Computed values

Crystal; Symmetry; Case; Theory; Remark; Result; experiment
glaserite-type K3NaSe2O8; P-3m1; -; DFT (r2SCAN); -; B_0 34 GPa; -
CsLiAu2Cl6; I-4m2; -; SevenNet-0 (machine-learned potential); -; heat of formation -0.92 eV per atom; -
hexagonal LiO; -; +1.5% biaxial strain in the (0001) plane, other dimensions held; DFT-LDA; -; effective mass of electrons 0.92 m0; -
AlB2N2P; Cm; -; DFT-LDA; -; heat of formation -0.68 eV per atom; -
Ni5PdFeMn; Amm2; -2.4% uniaxial strain along [010]; DFT (PBE); -; volume per atom 11.8 Å³ per atom; -
NbTaCN; Pmm2; +2% uniaxial strain along [010]; AM05; -; electronic density of states near the Fermi level (within about 0.2 eV) 0.543 states/eV per atom; -
4H-Si; P6_3/mmc; -; GW (G₀W₀@PBE); -; calculated energy band gap 1.10 eV; Si (crystalline, Fd-3m): band gap 1.1 eV
TaMoSe4; P-6m2; -; PBE+D3(BJ); -; "electronic density of states near the Fermi level (within about 0.2 eV) 0.436 states/eV per atom; G_H 33.61 GPa; Hill-averaged Young's modulus 83.37 GPa; elastic modulus C11 169.3 GPa; elastic modulus C12 48.26 GPa; elastic modulus C13 11.32 GPa"; -
AlGaNSb; Pmm2; -; DFT (PBE); -; B_0 73 GPa; -
GaAl2P3; Cm; +4.5% uniaxial strain along [001], other dimensions held; PBE0@PBE; -; calculated energy band gap 2.83 eV; -
3R-CaSi2; R-3m; +1.2% biaxial strain in the (0001) plane; DFT (PBE); -; minimum optical phonon frequency ω_min at the Γ point (imaginary modes negative) 164.4 cm-1; -
TiSi; Cmmm; +2% biaxial strain in the (001) plane; DFT (PBE); -; "electronic density of states near the Fermi level (within about 0.2 eV) 0.604 states/eV per atom; strain energy 6.732 meV per atom; mean biaxial stress (tension positive) 3.746 GPa"; -
CuCo; P-6m2; +1.5% biaxial strain in the (10-10) plane; DFT-LDA; -; net magnetization 0.73 Bohr magnetons per atom; -
C49 TiSi2; -; +0.75% biaxial strain in the (001) plane; PET-OMat-S (machine-learned potential); -; volume per atom 14.5 Å³ per atom; unstrained TiSi2 (Fddd): volume 14.14 Å³/atom (diffraction)
NbTaO5; P2/m; +2.25% shear strain between [001] and [010]; DFT (r2SCAN); -; effective mass of electrons 0.72 m0; -
Cu2SrO2; I4_1/amd; +2% biaxial strain in the (110) plane; rigid-ion Morse (force field); doubtful: it relaxed to a cell whose proportions differ from the given one's by over 8%; volume per atom 13.9 Å³ per atom; -
ordered Hf0.5Zr0.25Ti0.25O2; P-42m; +1.5% biaxial strain in the (001) plane, other dimensions held; DFT (PBEsol); -; minimum optical phonon frequency ω_min at the Γ point (imaginary modes negative) 92.25 cm-1; -
MgGe2SiO5; P3m1; at 0.5 GPa; r²SCAN+rVV10; -; volume per atom 12.7 Å³ per atom; -
epsilon-TiH2; I4/mmm; +1% biaxial strain in the (110) plane, other dimensions held; revPBE; without LO-TO splitting; top zone-centre optical mode 1292 cm-1; -
CdSnO3; C2/m; -; LAK; -; calculated lowest direct bandgap 1.464 eV; CdSnO3 (Pnma): optical gap 3.0 eV (at an unstated temperature)
hexagonal K3Sb; -; -1% biaxial strain in the (0001) plane; DFT (PBEsol); -; out-of-plane strain ε_⊥ for the (0001) orientation 0.283 %; -
Ta2CaLi2O7; I4/mmm; -; DFT (PBEsol); -; reciprocal of the direction-averaged inverse hole effective mass 1.577 m0; -
TaBa2ScO6; P4/mmm; P4/mmm order with 67% unlike pairs; DFT (PBEsol); doubtful; reciprocal of the direction-averaged inverse hole effective mass 0.718 m0; -
cubic perovskite NbSrO3; -; -; DFT (r2SCAN); -; electronic density of states near the Fermi level (within about 0.2 eV) 0.247 states/eV per atom; -